Simulation summary

DyPtBi (F-43m), -0.75% biaxial strain in the (001) plane by GGA-PBE -> density 12.18 g/cm³, mean distance to the nearest neighbour 2.927 Å, shortest distance from Dy to its first shell of neighbours 2.927 Å, longest distance from Dy to its first shell of neighbours 2.927 Å, strain normal to the (001) plane 0.661 %
tetragonal GaBP2 (#115) by GGA-PBE -> density 3.719 g/cm³, mean distance to the nearest neighbour 2.122 Å, lattice constant a 3.504 Å, lattice constant c 5.182 Å, mean distance from the B site to its 4 nearest neighbours 2.059 Å
Ba2CoWO6 (Fm-3m) by GGA-PBEsol -> density 7.813 g/cm³, mean distance to the nearest neighbour 2.136 Å, lattice constant a 8.049 Å, mean distance from the Co site to its 6 nearest neighbours 2.085 Å [experiment: a = 8.103 Å (diffraction)]
CoSnSb2 (R3m) by LDA -> density 6.564 g/cm³, mean distance to the nearest neighbour 2.503 Å, lattice constant a 4.182 Å, lattice constant c 21.11 Å, mean distance from the Co site to its 4 nearest neighbours 2.422 Å
trigonal AuInO2 (#156) by PBE+D3(BJ) -> density 8.662 g/cm³, mean distance to the nearest neighbour 2.134 Å, lattice constant a 3.470 Å, lattice constant c 6.319 Å, mean distance from the In site to its 4 nearest neighbours 2.115 Å
hexagonal KAg4In6 (#187) by r²SCAN -> density 7.319 g/cm³, mean distance to the nearest neighbour 2.947 Å, lattice constant a 8.177 Å, lattice constant c 4.543 Å, mean distance from the Ag site to its first shell of neighbours 2.937 Å
trigonal In2GaAlAs4 (#156) by GGA-PBE -> density 4.887 g/cm³, mean distance to the nearest neighbour 2.553 Å, lattice constant a 4.205 Å, lattice constant c 13.89 Å, mean distance from the As site to its 4 nearest neighbours 2.587 Å
tetragonal K4HI3 (#123) by GGA-PBEsol -> density 2.808 g/cm³, mean distance to the nearest neighbour 3.224 Å, lattice constant a 4.859 Å, lattice constant c 13.48 Å, mean distance from the I site to its 6 nearest neighbours 3.461 Å
BC8 germanium, (110)-plane biaxial strain: +1.5% by r²SCAN -> density 5.586 g/cm³, mean distance to the nearest neighbour 2.438 Å, shortest distance from Ge to its first shell of neighbours 2.438 Å, longest distance from Ge to its first shell of neighbours 2.539 Å, strain normal to the (110) plane -0.747 % [experiment: Ge (δ, cubic, Ia-3): density 5.846 g/cm³ (metastable, decompressed from high pressure)]
Mg6WSO12 (R-3) by GGA-PBEsol -> density 4.533 g/cm³, mean distance to the nearest neighbour 1.861 Å, lattice constant a 8.433 Å, lattice constant c 9.881 Å, mean distance from the S site to its 6 nearest neighbours 1.698 Å
rhombohedral Sc3SbTe6 (#160) by r2SCAN+D3(BJ) -> density 5.542 g/cm³, mean distance to the nearest neighbour 2.900 Å, lattice constant a 4.160 Å, lattice constant c 61.30 Å, mean distance from the Sc site to its 6 nearest neighbours 2.943 Å
rhombohedral Mg3ZnO4 (#166) by GGA-PBEsol -> density 4.442 g/cm³, mean distance to the nearest neighbour 2.107 Å, lattice constant a 2.993 Å, lattice constant c 29.24 Å, shortest distance from Zn to another atom 2.136 Å
monoclinic Cd2SSe (#12) by GGA-PBEsol -> density 6.653 g/cm³, mean distance to the nearest neighbour 2.671 Å, lattice constant a 12.92 Å, lattice constant b 3.892 Å, lattice constant c 6.776 Å, β of the conventional cell 100.3 °
rhombohedral Y2Ga3Al2N7 (#160) by GGA-PBEsol -> density 6.098 g/cm³, mean distance to the nearest neighbour 2.158 Å, lattice constant a 3.114 Å, lattice constant c 52.44 Å, mean distance from the Ga site to its 6 nearest neighbours 2.157 Å
rhombohedral ZrAg (#166) by GGA-PBEsol -> density 8.610 g/cm³, mean distance to the nearest neighbour 2.964 Å, lattice constant a 2.964 Å, lattice constant c 15.14 Å, shortest distance from Ag to another atom 2.964 Å
MgAg6Cl8 (Fm-3m), -1.6% biaxial strain in the (110) plane by GGA-PBEsol -> density 5.001 g/cm³, mean distance to the nearest neighbour 2.593 Å, shortest distance from Cl to its first shell of neighbours 2.510 Å, longest distance from Cl to its first shell of neighbours 2.769 Å, strain normal to the (110) plane 2.429 %
LiNi2S4 (Fd-3m) by GGA-PBE -> density 3.650 g/cm³, mean distance to the nearest neighbour 2.302 Å, lattice constant a 9.723 Å, mean distance from the Ni site to its 6 nearest neighbours 2.292 Å
cubic cesium antimonide, (110)-plane biaxial strain: +0.8% by GGA-PBE -> density 4.183 g/cm³, mean distance to the nearest neighbour 4.045 Å, shortest distance from Sb to its first shell of neighbours 4.042 Å, longest distance from Sb to its first shell of neighbours 4.085 Å, strain normal to the (110) plane -0.447 % [experiment: unstrained Cs3Sb (cubic, Fm-3m): density 4.4 g/cm³]
tetragonal Ba3HfZr2O9 (#123) by r²SCAN -> density 6.889 g/cm³, mean distance to the nearest neighbour 2.264 Å, lattice constant a 4.192 Å, lattice constant c 12.58 Å, mean distance from the Zr site to its 4 nearest neighbours 2.096 Å
monoclinic TlNaH2O2 (#6) by GGA-PBEsol -> density 5.062 g/cm³, mean distance to the nearest neighbour 1.427 Å, lattice constant a 4.637 Å, lattice constant b 3.720 Å, lattice constant c 5.354 Å, β of the conventional cell 111.8 °
rhombohedral MgGa2N2 (#166) by GGA-PBE -> density 5.312 g/cm³, mean distance to the nearest neighbour 2.082 Å, lattice constant a 3.114 Å, lattice constant c 21.42 Å, mean distance from the Ga site to its 3 nearest neighbours 2.037 Å
Lu2O3 (R-3) by GGA-PBE -> density 8.935 g/cm³, mean distance to the nearest neighbour 2.193 Å [experiment: Lu2O3 (Ia-3): density 9.4 g/cm³ (powder)]
cubic bismuth monoselenide (BiSe) (#225) by GGA-PBE -> density 8.176 g/cm³, mean distance to the nearest neighbour 3.081 Å, lattice constant a 6.162 Å, mean distance from the Bi site to its 6 nearest neighbours 3.081 Å [experiment: a = 5.99 Å (halite, 298 K); BiSe (hexagonal, P-3m1): density 8.4 g/cm³]
rock-salt scandium nitride by GGA-PBEsol -> density 4.401 g/cm³, mean distance to the nearest neighbour 2.232 Å, lattice constant a 4.465 Å, mean distance from the Sc site to its 6 nearest neighbours 2.232 Å [experiment: density 4.21 g/cm³ (cubic, theoretical (fully dense) density), a = 4.501 Å (rock-salt, relaxed)]